First-principles data

Calculations on AgMnSe₂ (I4̄2d, no. 122) with r2SCAN+rVV10 yield a calculated bandgap energy of 0.00 eV. Calculations on MgHgO₂ (R3̄m, no. 166) with r2SCANh yield a volume per atom of 13.2 Å^3/atom. Calculations on RbBaYF6 (P-6) with HSE06 hybrid DFT yield a volume per atom of 15.8 Å^3/atom. Calculations on Ca₂LaTi₂N₅ (I4/mmm, no. 139) with r2SCAN meta-GGA yield a calculated minimum direct band gap of 0.88 eV. With r2SCAN+U, we obtain for KSrTiOsO₆ (P4mm, no. 99) a magnetization M of 0.00 μ_B/atom. With HSE06 hybrid DFT, we obtain for CsBaF₃ (R3c, no. 161) a calculated bandgap energy of 7.71 eV. Calculations on KPt2P (P4/nmm) with r2SCAN meta-GGA yield a volume per atom of 22.9 Å^3/atom. With HSE06 hybrid DFT, we obtain for Ba₂Sn (Fm3̄m, no. 225) a calculated bandgap energy of 0.50 eV. With HSE06 hybrid DFT, we obtain for LaWN₃ (R3c, no. 161) a calculated minimum direct band gap of 2.24 eV. As measured, it has a smallest direct gap of 2.2 eV (powder). Calculations on Cs₂LiMnCl₆ (C2/m, no. 12) with r2SCAN+U+rVV10 (remark: the magnetic order is undecided) yield a magnetization M of 0.40 μ_B/atom. With r2SCAN meta-GGA, we obtain for CsKFe₂S₄ (P2/c, no. 13) a crystallographic density Dx of 3.11 g/cm3, a signed distance to the hull of all other phases (positive above) of 4 meV/atom and a cohesive energy of 3.90 eV atom⁻¹. With DFT (PBE), we obtain for Ru₂HfSi (Fm3̄m, no. 225) a bulk elastic modulus of 228 GPa. With DFT (PBE), we obtain for TlI (Fm3̄m, no. 225) a magnetization M of 0.00 μ_B/atom. With r2SCAN+rVV10, we obtain for Pb2Bi2Te5 (P3m1) a magnetization M of 0.00 μ_B/atom. With r2SCAN+rVV10, we obtain for Mg₈O₇(OH)₂ (Cm, no. 8) a magnetization M of 0.00 μ_B/atom. With DFT (PBE), we obtain for NaLuF₄ (I4₁/a, no. 88) a volume per atom of 13.3 Å^3/atom. With r2SCAN+rVV10, we obtain for SOF₄ (Imm2, no. 44) a calculated minimum direct band gap of 5.77 eV. Calculations on CoPd₃Sn₄ (Pm, no. 6) with r2SCAN meta-GGA yield a calculated bandgap energy of 0.00 eV. Calculations on KNaNbOF₅ (P4/nmm, no. 129) with r2SCAN+rVV10 yield an E_f of -3.25 eV atom⁻¹. Calculations on Li₄Y₃Si₄ (Immm, no. 71) with DFT (PBE) yield a magnetization M of 0.00 μ_B/atom. With DFT (PBE), we obtain for NaLaRuH₆ (F4̄3m, no. 216) a calculated minimum direct band gap of 2.43 eV. With r2SCAN meta-GGA, we obtain for Hf4Ta2N5 (R-3m) a volume per atom of 12.1 Å^3/atom. Calculations on NaLiEu2As2 (Ibam) with r2SCAN meta-GGA yield a volume per atom of 24.3 Å^3/atom. With r2SCAN+rVV10, we obtain for Ag₃AsO₄ (I4̄2m, no. 121) an E_f of -0.72 eV atom⁻¹. In the lab, Ag3AsO4 (P-43n) shows a formation enthalpy of -634.6 kJ/mol.